Crystal; Symmetry; System; observed; Theory; Remark; Result
MgIn₂SnAs₄; I-42m; at 1 GPa; -; SCAN; -; calculated E_gap 0.51 eV
HfRhPdZn; I-4m2; -; -; r²SCAN; -; "N(E) within ~0.2 eV of E_F 0.297 states/eV per atom; mean Fermi speed 6.826 10⁵ m/s; isotropically averaged Drude plasma energy 5.020 eV; bare in-plane plasma frequency ω_p,ab 2.880 eV; c-axis Drude plasma frequency 7.682 eV; bulk resistivity × MFP, directional mean 14.17 10⁻¹⁶ Ω m²"
NaHg2AlS4; I-42m; -; -; SOGGA11-X; -; average volume per atom 24.8 Å³/atom
AgCu2SbSe4; I-42m; -; -; PET-MAD-S 1.6 (machine-learned potential); -; bulk modulus K 59 GPa
CdHgSeTe; Pm; under uniaxial strain of +0.8% in the [001] direction; -; GGA-PBEsol; -; average volume per atom 31.4 Å³/atom
In4NAs3; Amm2; -; -; WC; -; N(E) within ~0.2 eV of E_F 0.169 states/eV per atom
Li₄Mg₂ZnCdAs₄; I-42m; -; -; MACE-MPA-0 (machine-learned potential); -; bulk modulus K 56 GPa
Bi2H2ClI3; P3m1; -; -; HSE06+D3; without LO-TO splitting; highest optical phonon frequency at Γ 785 cm^-1
ScInAl2O6; P-3m1; at 4 GPa; -; HSE; -; calculated E_gap 4.86 eV
Sr₄GeS₅; I4; -; -; r²SCAN; -; E_f -2.00 eV per atom
antiperovskite Ti₃AlC; -; -; -; HSE; -; calculated E_gap 0.00 eV
SnCuGe; F-43m; -; -; SOGGA; without LO-TO splitting; highest optical phonon frequency at Γ 159 cm^-1
Zr₆Si₂P; P-62m; -; -; PET-MAD-S 1.6 (machine-learned potential); without LO-TO splitting; highest optical phonon frequency at Γ 369 cm^-1
rocksalt mercury selenide; Fm-3m; -; HgSe (F-43m): volume = 27.98 Å³/atom (diffraction); mBEEF; -; average volume per atom 23.6 Å³/atom
ordered W₁.₅Mo₁.₅Rh; P-4m2; -; -; SOGGA; -; E_f 0.10 eV per atom
Hf₂Ti₂O; P4/mmm; under uniaxial strain of +2% in the [110] direction; -; PBEsol+DMFT; -; calculated E_gap 0.00 eV
ZnHg₄S₂Te₃; R3m; -; -; Stillinger-Weber (force field); -; average volume per atom 28.9 Å³/atom
In₂Ga₃BP₆; Pmm2; -; -; GGA-PBEsol; doubtful: the gap is so narrow that the bands may be inverted; directional harmonic mean hole mass ⟨1/m_h*⟩⁻¹ 0.216 m_e
HfRhPtSi; I-4m2; -; -; r²SCAN; -; "N(E) within ~0.2 eV of E_F 0.584 states/eV per atom; mean Fermi speed 3.622 10⁵ m/s; isotropically averaged Drude plasma energy 4.147 eV; bulk resistivity × MFP, directional mean 13.69 10⁻¹⁶ Ω m²; c-axis resistivity–mean free path product 13.72 10⁻¹⁶ Ω m²"
ilmenite cadmium metastannate; R-3; +1.2% biaxial strain parallel to (10-10); unstrained CdSnO3 (ilmenite, R-3): band gap = 3.07 eV; RS-DDH; -; calculated minimum vertical band gap 3.290 eV
Ga₅N₂P₂As; Imm2; -; -; DFT-LDA; -; conduction-band effective mass 0.07 m_e
trigonal barium disilicide; P-3m1; -; BaSi2 (Pnma): longitudinal speed of sound = 4.1 km/s (measured sound velocity); GGA-PBEsol; -; "elastic constant C13 34.34 GPa; elastic constant C33 79.48 GPa; elastic constant C44 53.79 GPa; ν (Hill average) 0.220; v_L (polycrystal) 5.030 km/s; transverse elastic wave velocity in the polycrystal 3.013 km/s"
TaAu; Cmcm; -; -; EAM (force field); -; wavenumber of the lowest-lying optical phonon at the Brillouin zone centre (negative if imaginary) -35.17 cm^-1
YAgTe₂; P2₁2₁2₁; -; -; r²SCAN; -; average volume per atom 30.1 Å³/atom
ordered BaS₀.₂₅Se₀.₇₅; Cmmm; -; -; GGA-PBEsol; -; "transverse elastic wave velocity in the polycrystal 2.178 km/s; Debye temperature from elastic constants 222.0 K"
BeSe (beryllium selenide); P4₂/mnm; -; BeSe (F-43m): electronic permittivity = 6.1; r²SCAN; -; "average ε_∞ 5.344; zero-frequency electronic refractive index (directional average) 2.312; signed birefringence (n_ε − n_ω) -0.028"
CsYHgF₆; P312; under uniaxial strain of +2% in the [0001] direction; -; r²SCAN; -; "unit cell dimension a 6.118 Å; volumetric mass density 4.358 g/cm3; mean nearest-neighbor separation 2.295 Å; shortest Hg nearest-neighbour distance 2.316 Å; longest Hg–neighbour distance in the first coordination sphere 2.316 Å; average transverse strain -0.398 %"
HgSbP; P3m1; -; -; optB88-vdW; without LO-TO splitting; highest optical phonon frequency at Γ 336 cm^-1
RuSi (ruthenium monosilicide); C2/m; -; -; DFT-LDA; -; average volume per atom 14.4 Å³/atom
RbBe₂F₅; C2; shear strain of +4.5% between the [010] and [100] directions; -; DFT-LDA; -; calculated E_gap 6.90 eV
MgZn2S3; Immm; -; -; r2SCAN+SOC; doubtful: it includes the strain energy of another functional's geometry; E_f -1.01 eV per atom
beta-Al2TiO5; Cmcm; +1.2% uniaxial strain along [010]; -; r²SCAN; -; "longest O–neighbour distance in the first coordination sphere 2.144 Å; average transverse strain -0.268 %"